Calculated properties

formula & space group & case & expt. & functional & remark & result \\
\hline
SrTiO3 & R3c, #161 & - & SrTiO3 (Pm-3m): volume = 11.91 Å³/atom (diffraction) & r2SCAN & - & volume per atom 12.0 Å^3/atom \\
Ra2HfO4 & I4/mmm, #139 & carriers: holes & - & HSE06 & - & smallest principal hole effective mass in HSE06 without spin-orbit coupling 0.77 m0; maximum directional hole effective mass (HSE06, without spin–orbit coupling) 1.93 m0; assured hole density-of-states effective mass (HSE06, without SOC) 3.40 m0; hole Fermi surface complexity factor (HSE06, no SOC) 4.3; assured hole Fermi surface complexity factor (HSE06, without SOC) 4.3; min[E_VB(k) − E_(VB−1)(k)] near the VBM (HSE06, SOC neglected) 0.00 eV \\
HgTe3 & Im-3m, #229 & (411)-oriented surface & - & r2SCAN+rVV10 & - & ionization potential 4.88 eV \\
Sr3SiO & Pnma & - & band gap = 0.84 eV (powder, diffuse reflectance) & DD-RSH-CAM with spin-orbit coupling & - & theoretical energy band gap 0.71 eV \\
As4S5 & P21/m, #11 & - & - & G₀W₀@r2SCAN & - & offset of the lowest direct bandgap above the fundamental bandgap in one-shot GW before excitonic corrections 0.37 eV \\
ScZrCoNiAs2 & R3m, #160 & gap: HSE06, wavelength: 365, period: 100, width: 30, height: 150 & - & an index that was given by hand & with an index that was given by hand & index of refraction of the film at 365 nm 4.03; Im(ñ) of the film at 365 nm 2.47 \\
HfBeGa2 & P4/mmm, #123 & - & - & PBEsol & - & magnetic moment 0.00 μB/atom \\
In3Ta2O6 & C2/m, #12 & - & - & r2SCAN+rVV10 & - & compression modulus 87 GPa \\
LaGaSnO5 & Pbam & (110) surface & - & r2SCAN & - & surface energy σ 1.31 J/m2 \\
HfO2 & C2/m, #12 & - & HfO2 (monoclinic, P21/c): formation enthalpy = -1117.6 kJ/mol (298 K, combustion calorimetry) & r2SCAN & - & formation enthalpy -3.72 eV per atom \\
Sc4ZrP5 & Immm & - & - & r2SCAN & - & magnetic moment 0.00 μB/atom \\
Be2SiC2 & P63mc, #186 & - & - & r2SCAN with the gap of HSE06, with independent particles & - & largest principal refractive index in the long-wavelength limit 2.97; single-oscillator energy E_0 6.0 eV \\
SnSb2 & P4/nmm, #129 & - & - & r2SCAN+rVV10 & - & theoretical energy band gap 0.00 eV \\
Ca2HBr2F & P-4m2, #115 & - & - & r2SCAN & - & theoretical energy band gap 4.81 eV \\
BaPdP & P21/c, #14 & - & - & r2SCAN+rVV10 & - & compression modulus 67 GPa \\
Ru2B & P42/mnm, #136 & - & - & HSE06 & - & magnetic moment 1.00 μB/atom \\
Cs2RbHf3Ge3SbO16 & Pc, #7 & (120)-oriented surface & - & r2SCAN & - & surface energy σ 0.80 J/m2 \\
In4S5 & C2/m & - & - & r2SCAN+rVV10 & - & formation enthalpy -0.68 eV per atom \\
Ag2ZnSiTe4 & I-42m, #121 & temperature: 300 & - & Boltzmann equation in r2SCAN & - & average κ_L at 300 K (BTE, r2SCAN) 1.40 W/m-K; lowest principal lattice thermal conductivity at 300 K from the phonon Boltzmann equation with r2SCAN force constants 1.06 W/m-K; ratio of κ_L in the most conductive direction to that in the least conductive at 300 K (Boltzmann transport, r²SCAN) 1.48; ⟨Γ/ω⟩ (phonon BTE, r2SCAN, 300 K) 3.80 %; coherence fraction κ_C/(κ_P + κ_C) at 300 K from r2SCAN BTE calculations 7.38 % \\
AgO2 & P-3m1, #164 & - & - & r2SCAN+rVV10 & - & largest principal value of ω_p 3.44 eV; ω_p,max/ω_p,mid 1.0 \\
BaLaThCu3Sb4 & P1 & - & - & r2SCAN+rVV10 & - & shear modulus 47 GPa; tensile modulus 117 GPa \\
L12 Ni3Ge & Pm-3m, #221 & spin-orbit: if heavy & - & phonons alone in r2SCAN, at 300 K & - & phonon contribution to the electrical resistivity at 300 K at the r2SCAN level, with any spin-orbit coupling (SOC) correction included 37.27 micro-ohm cm; r2SCAN electron mean free path at 300 K, including any spin-orbit correction 10.4 nm \\
K2ZnV2O7 & P-421m, #113 & temperature: 300 & - & Boltzmann equation in PET-MAD, on a structure that the potential relaxed and DFT didn't & - & relative coherence contribution to the lattice thermal conductivity at 300 K (BTE, machine-learned potential) 42.61 %; τ_4ph⁻¹/τ_tot⁻¹ for heat-carrying phonons at T = 300 K (machine-learned potential, Boltzmann equation) 18.0 %; Λ at κ_cum/κ_L = 0.5 (MLP-based phonon BTE, 300 K) 4.4 nm; lattice thermal conductivity along the a axis at 300 K from the Boltzmann transport equation with a machine learning interatomic potential 1.01 W/m-K; MLIP-based phonon thermal conductivity in the b direction at 300 K from Boltzmann transport theory 1.01 W/m-K; κ_ph ∥ c (300 K, BTE, ML potential) 0.57 W/m-K \\
MoO3 & C2/m, #12 & - & MoO3 (Pnma): band gap = 2.9 eV & HSE06 & - & theoretical energy band gap 4.33 eV \\